Computed values

Sn2PbBaO6 in Amm2, biaxially strained by +1% in the (001) plane, cell otherwise fixed by GGA-PBEsol (remark: without LO-TO splitting) → highest-frequency Γ mode without LO–TO splitting 655 cm^-1
NiCo4Si10 in Immm by GFN1-xTB (tight binding) → Hill shear modulus 41.51 GPa, Young's modulus (Voigt–Reuss–Hill average) 114.1 GPa
Al4GaPAs4 in R3m, biaxially strained by +2% in the (0001) plane, cell otherwise fixed by GGA-PBE → elastic strain energy 9.479 meV/atom, ⟨σ_∥⟩ (tension positive) 3.158 GPa
TiSrO3 in P4mm, lattice parameters set to BaTiO3 values by GW (G₀W₀@PBE) → theoretical E_g^dir 4.089 eV [measured: unstrained TiSrO3 (cubic perovskite, Pm-3m): smallest direct gap = 3.77 eV (single crystal, 300 K, spectroscopic ellipsometry)]
AlIn2As3 in I-4m2 by GGA-PBE → density 4.863 g/cm³, mean nearest-neighbor separation 2.586 Å, cell parameter a 4.263 Å, lattice parameter c 18.09 Å, average of the 4 shortest interatomic distances from the As site 2.613 Å
Sn4Mn2O9F2 in C2/m by r²SCAN → magnetic moment per atom 0.59 μ_B/atom
L10 NiFe in P4/mmm, +2.4% biaxial strain in the (001) plane, other dimensions held by MACE-MPA-0 (machine-learned potential) → elastic strain energy 15.06 meV/atom, ⟨σ_∥⟩ (tension positive) 8.242 GPa
HgNaP in P4/nmm by LDA (remark: doubtful) → density of states N(E) averaged over approximately E_F ± 0.2 eV 0.092 states/eV per atom
Ba3C in P6_3/mcm by GGA-PBE → volume per atom 48.3 Å³/atom
CaTlBr3 in Pm-3m, lattice parameters set to CsCaBr3 values by r²SCAN → CBM effective mass 0.51 m_e
NbTaTiC3 in I4mm by r²SCAN → volume per atom 10.9 Å³/atom
Hf5SnN8 in F-43m by vdW-DF-cx → hole effective mass (harmonic mean over directions) 0.564 m_e
27R-SiC in R3m, -1.6% uniaxial strain along [1-100] by PET-OMat-S (machine-learned potential) → elastic strain energy 3.842 meV/atom, uniaxial tensile stress (negative in compression) -7.405 GPa
AlB2-type ScB2, ε_[1-100] = -1%, uniaxial by r²SCAN → volume per atom 10.0 Å³/atom [measured: unstrained ScB2 (P6/mmm): volume = 10.08 Å³/atom (diffraction)]
Mn3Nb3Li4Te2O16 in Cm, ε_[010] = -2.4%, uniaxial by PET-OMat-S (machine-learned potential) (remark: not the ground state) → elastic strain energy 3.267 meV/atom, uniaxial tensile stress (negative in compression) -3.475 GPa
Cs4F2ICl in P4/mnc by GGA-PBEsol → enthalpy of formation -2.18 eV per atom